Calculated properties

## RbTaVO5F in Cc
DFT-r2SCAN results
crystal density: 4.99 g/cm³
energy relative to competing phases: 134 meV per atom
crystal binding energy relative to isolated atoms: 5.91 eV per atom

## LiInSb4 in F222, temperature: 600, bands: hse06, carriers: electrons, doping: 19
phonons at Γ and the response to a field (r2SCAN+rVV10) results
zero-frequency dielectric constant ε(0) given to AMSET: 18.4
effective polar optical phonon energy ħω_po: 19 meV

## Ag3B5O9 in C2
DFT-HSE06 results
cell volume per atom: 11.3 Å^3/atom
lab value: Ag3B5O9 (P212121): volume = 10.33 Å³/atom (293 K, diffraction)

## weberite-type Y3TaO7(011) slab in C2221
DFT-r2SCAN results
VBM depth below vacuum: 6.43 eV

## MnNi8 in I4/mmm
DFT-r2SCAN results
maximum magnetic moment on an individual atom: 3.50 Bohr magnetons
saturation magnetisation μ_0M_s: 1.10 T
abs((N_↑ − N_↓)/(N_↑ + N_↓)) at EF: 61 %
energy gain of the FM state over the most stable alternative spin configuration: 57 meV per magnetic atom

## Zr4Nb4Ni in Cmcm, spin-orbit: if heavy
r2SCAN with the coupling to phonons results
Sommerfeld constant from r2SCAN with any spin-orbit coupling correction included: 49.15 mJ/(mol K²)

## LaGaGeO5 in Pbam, wavelength: 193, thickness: 1200, diameter: 40, bias: 3, gap: HSE06, bands: semilocal
HSE06, with r2SCAN's spin-orbit correction results
calculated bandgap of the photodiode absorber: 4.98 eV

## SiO(SeO3) in Pnma
DD-r2SCANH with spin-orbit coupling results
calculated VBM–CBM gap: 7.84 eV

## Zr2Mo2C3(101) slab in C2/m
DFT-r2SCAN results
E_surf: 2.22 J m-2

## ThCr2Si2-type ScCo2Si2
DFT-r2SCAN results
formation energy from the elements: -0.72 eV per atom

## Ta2VRh(211) slab in Fm-3m
DFT-r2SCAN results
E_surf: 2.88 J m-2

## NaVN2(101) slab in I-42d
DFT-r2SCAN results
VBM depth below vacuum: 3.81 eV